We ran DFT-PBEsol on bcc niobium metal (external pressure of 9 GPa) and found that its density of states within about 0.2 eV of the Fermi energy is 1.419 states/eV per atom, its average Fermi velocity is 5.946 10⁵ m/s, its free-carrier plasma energy averaged over all directions is 9.832 eV and its product of resistivity and electron mean free path, averaged over directions is 3.700 10⁻¹⁶ Ω m². When Nb (Im-3m) at ambient pressure is measured, the plasma energy is 7.21 eV (from infrared Drude fit, optical) and the product of resistivity and mean free path is 3.7 10⁻¹⁶ Ω m² (the empirical constant of Goodman and Kuhn). When hexagonal Co₃Au₃Sn₂ (P6̄m2, No. 187) is calculated with PW91, the density of states within about 0.2 eV of the Fermi energy is 1.039 states/eV per atom, the spin polarization near E_F is -57.74 % and the largest atomic spin magnetic moment is 1.145 μ_B.